When an isolated sheet of Ga2 Se1 Te1 (2L, parallel, top-layer Te over bottom-layer Se) is calculated with DFT-HSE06, the calculated band-gap energy is 1.67 eV.
We ran DFT-PBE on GdScO3 [P3m1] (1 + 1 superlattice) and found that its V/N is 13.0 A^3/atom. Experimentally, GdScO3 (Pnma) has a volume of 12.47 Å³/atom (diffraction).
We ran PBE+D3(BJ) on an isolated sheet of Ga1 In1 Se2 (two monolayers stacked with a 180° twist, selenium over hollow sites) (remark: doubtful) and found that its ionization potential is 5.71 eV.
When O2 Sn1 Zn1 [P4/nmm] (superlattice with 2/2 periodicity) is calculated with r2SCAN+rVV10, the hole conductivity effective mass (directional harmonic mean) is 0.628 m_e.
When Ba1 Ca1 Nb1 O6 Zr1 [Cm] (superlattice with 1/1 periodicity) is calculated with DFT-PBEsol, the V/N is 13.7 A^3/atom.
We ran WC on Fe1 Pd1 Pt2 [P4/mmm] (remark: doubtful: it includes the strain energy of another functional's geometry) and found that its E_form is -0.18 eV/atom.
We ran RPBE on Ge1 Rh2 Si1 [Pmc2_1] (superlattice with 3/3 periodicity) and found that its calculated band-gap energy is 0.00 eV.
When CrSiMo2N4 [P-6m2] (1 + 1 superlattice) is calculated with PW91 (remark: doubtful: it includes the strain energy of another functional's geometry), the E_form is -0.40 eV/atom.
We ran DFT-PBEsol on Co1 Mn1 Ni1 [I4mm] (remark: doubtful) and found that its electronic density of states near the Fermi level (within about 0.4 eV) is 1.464 states/eV per atom.
We ran HSE06@PBE on PtAs2 [C2/c] (remark: doubtful: the k-points may have missed a band edge, or a crossing of bands) and found that its calculated band-gap energy is 0.88 eV. Experimentally, PtAs2 (Pa-3) has a band gap of 0.5 eV (ceramic, thermal gap, approximate, resistivity vs temperature).
When NaAgO [P-42m] (2 + 2 superlattice) is calculated with DFT-r2SCAN, the V/N is 19.0 A^3/atom. When NaAgO (I-4m2) is measured, the volume is 17.37 Å³/atom (diffraction).
We ran DFT-HSE06 on a sheet of BiSbSTe2 (two layers, turned 180°, Te over Te) and found that its calculated band-gap energy is 1.00 eV.
When C2 Ga1 In1 Mn6 [Fm-3m] (superlattice with 1/1 periodicity) is calculated with DFT-PBEsol, the density ρ is 8.064 g/cm³, the average distance from each atom to its closest neighbor is 2.064 Å, the a is 7.625 Å, the mean nearest-neighbour (NN) distance of indium for a coordination number of 12 is 2.696 Å and the mean nearest-neighbour (NN) distance of gallium for a coordination number of 12 is 2.696 Å.
We ran DFT-PBEsol on B2TaNbO8 [I-4m2] (1 + 1 superlattice) and found that its V/N is 8.8 A^3/atom.
When Cu6 N2 Pd1 Rh1 [P4/mmm] (superlattice with 1/1 periodicity) is calculated with DFT-PBEsol (remark: doubtful), the electronic density of states near the Fermi level (within about 0.4 eV) is 0.411 states/eV per atom.
We ran DFT-PBEsol on Sr2Ca2As2O [Cmm2] (2 + 2 superlattice) and found that its electron effective mass is 0.26 m_e.
We ran DFT-PBEsol on Al1 As1 Ga1 N1 [P3m1] and found that its a is 3.566 Å, its c lattice constant is 5.990 Å, its density ρ is 4.674 g/cm³, its average distance from each atom to its closest neighbor is 2.060 Å and its mean nearest-neighbour (NN) distance of gallium for a coordination number of 3 is 2.125 Å.
We ran DFT (LDA) on a sheet of Bi2SeTe2 (two layers, parallel, Te over Bi) (remark: doubtful) and found that its ionization potential is 5.76 eV.
When Co1 Ge2 La2 Mn1 [P-4m2] is calculated with BLYP (remark: doubtful), the maximum local spin moment is 2.215 Bohr magnetons.
We ran DFT-HSE06 on Ga1 Li1 Se2 [P-3m1] and found that its calculated band-gap energy is 1.44 eV. As measured, Ga1 Li1 Se2 (Pna21) has a band gap of 3.66 eV (at 80 K, from the optical absorption edge, on a single crystal).
When Cd4 S1 Se2 Te1 [P3m1] (superlattice with 3/3 periodicity) is calculated with Stillinger-Weber (force field), the V/N is 28.4 A^3/atom.
When a sheet of WS2 (two layers, turned 180°, S over a hollow) is calculated with PET-OMAD-S+D3(BJ) (machine-learned potential), the bilayer binding energy is 0.882 J m-2.
When Sn2STe [Pm] is calculated with DFT-PBE, the V/N is 30.4 A^3/atom.
When Ge1 Hf1 O8 Zr2 [P1] (superlattice with 2/2 periodicity) is calculated with DFT-PBE, the V/N is 11.5 A^3/atom.